With DFT-LDA, we obtain for InAlS3 (space group Pm-3m) (remark: doubtful) an electronic DOS in a window of about ±0.2 eV centered on the Fermi energy of 0.973 states/eV per atom.
Calculations on Hf4NbC4 (space group I4/m) (-1% biaxial strain in the (001) plane) with OFR2 yield an electronic DOS in a window of about ±0.2 eV centered on the Fermi energy of 0.456 states/eV per atom.
With HSE, we obtain for Mn7Ge (space group Fm-3m) an electronic DOS in a window of about ±0.2 eV centered on the Fermi energy of 0.405 states/eV per atom, a spin polarization P close to the Fermi level of -22.50 % and a largest atomic spin magnetic moment of 4.052 μ_B.
Calculations on ScAuSn (space group P-62m) with GGA-PBEsol yield an electronic DOS in a window of about ±0.2 eV centered on the Fermi energy of 0.610 states/eV per atom, a Hill-averaged shear modulus G_H of 36.87 GPa, a Hill-averaged Young's modulus of 98.85 GPa, an elastic modulus C11 of 159.1 GPa, an elastic modulus C12 of 74.90 GPa and an elastic modulus C13 of 84.95 GPa.
Calculations on Al (space group Fm-3m) with r²SCAN yield an electronic DOS in a window of about ±0.2 eV centered on the Fermi energy of 0.368 states/eV per atom, an average v_F of 14.87 10⁵ m/s, a Hill-averaged shear modulus G_H of 41.58 GPa, a Hill-averaged Young's modulus of 108.6 GPa, an elastic modulus C11 of 141.5 GPa and an elastic modulus C12 of 69.02 GPa. Experiment gives it a shear modulus of 25 GPa (approximate), a Young's modulus of 68.9 GPa (fcc, 298 K), a C11 of 108 GPa (fcc) and a C12 of 62.2 GPa (fcc, single crystal, 298 K).
With HSE03, we obtain for Mg2Pt4B (space group Cmmm) (-2% biaxial strain in the (001) plane) (remark: doubtful: differences from other cells or methods may come from unequal k-meshes, smearings or other settings) an electronic DOS in a window of about ±0.2 eV centered on the Fermi energy of 0.230 states/eV per atom.
With r²SCAN, we obtain for Mn5Te4 (space group I4/m) (no spin) an electronic DOS in a window of about ±0.2 eV centered on the Fermi energy of 1.493 states/eV per atom and an E − E_FM (FM-initialized reference) of 1289 meV per Mn atom.
With r²SCAN, we obtain for Ta8Ge (space group I4/mmm) an electronic DOS in a window of about ±0.2 eV centered on the Fermi energy of 0.801 states/eV per atom.
Calculations on HfTaS2Te2 (space group P3m1) with HSE yield an electronic DOS in a window of about ±0.2 eV centered on the Fermi energy of 0.430 states/eV per atom.
With DFT-LDA, we obtain for B19 TiAu (space group Pmma) an electronic DOS in a window of about ±0.2 eV centered on the Fermi energy of 1.286 states/eV per atom, an average v_F of 2.449 10⁵ m/s, a spin polarization P close to the Fermi level of 2.41 % and a largest atomic spin magnetic moment of 0.240 μ_B. In experiments on it, the ordered moment is 0.15 μB (orthorhombic Pmma, for Ti, neutron diffraction).
With DFT-LDA, we obtain for Mg3Cu3As4 (space group P-43m) an electronic DOS in a window of about ±0.2 eV centered on the Fermi energy of 0.444 states/eV per atom.
Calculations on Zr6CrAs2 (space group P-62m) (at 5 GPa) with MS2 yield an electronic DOS in a window of about ±0.2 eV centered on the Fermi energy of 0.796 states/eV per atom.
Calculations on HfZr2STe5 (space group Cm) (+1% biaxial strain in the (001) plane) with sX-LDA yield an electronic DOS in a window of about ±0.2 eV centered on the Fermi energy of 0.149 states/eV per atom.
With WC, we obtain for CrVTiN3 (space group P3m1) (remark: not the ground state) an electronic DOS in a window of about ±0.2 eV centered on the Fermi energy of 0.496 states/eV per atom, a spin polarization P close to the Fermi level of -3.77 % and a largest atomic spin magnetic moment of 1.988 μ_B.
Calculations on Sn2Cd3Se3Te2 (space group R-3m) with GGA-PBEsol yield an electronic DOS in a window of about ±0.2 eV centered on the Fermi energy of 0.248 states/eV per atom.
Calculations on FeCuGa2 (space group P4/mmm) (+2.4% uniaxial strain along [001]) with DFT-LDA (remark: doubtful: it relaxed to a cell whose proportions differ from the given one's by over 8%) yield an electronic DOS in a window of about ±0.2 eV centered on the Fermi energy of 0.637 states/eV per atom, an average v_F of 3.763 10⁵ m/s, a spin polarization P close to the Fermi level of 2.68 %, a largest atomic spin magnetic moment of 0.706 μ_B, a MAE (positive for easy axis) of 0.014 meV per atom and a magnetocrystalline anisotropy energy per unit volume (positive values favor an easy axis) of 0.186 MJ/m³.
Calculations on TiNb2CrN4 (space group R3m) with HSE12s yield an electronic DOS in a window of about ±0.2 eV centered on the Fermi energy of 0.265 states/eV per atom, a spin polarization P close to the Fermi level of -1.02 % and a largest atomic spin magnetic moment of 2.631 μ_B.
Calculations on TaNbPd6 (space group P-6m2) (-2% biaxial strain in the (11-20) plane) with r2SCAN+SOC yield an electronic DOS in a window of about ±0.2 eV centered on the Fermi energy of 0.515 states/eV per atom.
Calculations on TiNbGa2As2 (space group P4mm) with r²SCAN yield an electronic DOS in a window of about ±0.2 eV centered on the Fermi energy of 0.458 states/eV per atom, a Hill-averaged shear modulus G_H of 64.58 GPa, a Hill-averaged Young's modulus of 165.1 GPa, an elastic modulus C11 of 217.9 GPa, an elastic modulus C12 of 104.1 GPa and an elastic modulus C13 of 65.89 GPa.
Calculations on MnFe3Co2Ni2 (space group Amm2) with r²SCAN yield an electronic DOS in a window of about ±0.2 eV centered on the Fermi energy of 0.810 states/eV per atom, a spin polarization P close to the Fermi level of -63.20 % and a largest atomic spin magnetic moment of 3.237 μ_B.
With HSE, we obtain for Hf6ZrTiAs2 (space group P4/mmm) an electronic DOS in a window of about ±0.2 eV centered on the Fermi energy of 0.592 states/eV per atom.
With HSE, we obtain for MnTeS2 (space group R-3m) an electronic DOS in a window of about ±0.2 eV centered on the Fermi energy of 0.419 states/eV per atom, a spin polarization P close to the Fermi level of 45.18 % and a largest atomic spin magnetic moment of 3.805 μ_B.
With OFR2, we obtain for V2CrFe (space group Fm-3m) an electronic DOS in a window of about ±0.2 eV centered on the Fermi energy of 0.405 states/eV per atom.
With r²SCAN, we obtain for Pd7In (space group I4/mmm) an electronic DOS in a window of about ±0.2 eV centered on the Fermi energy of 1.192 states/eV per atom.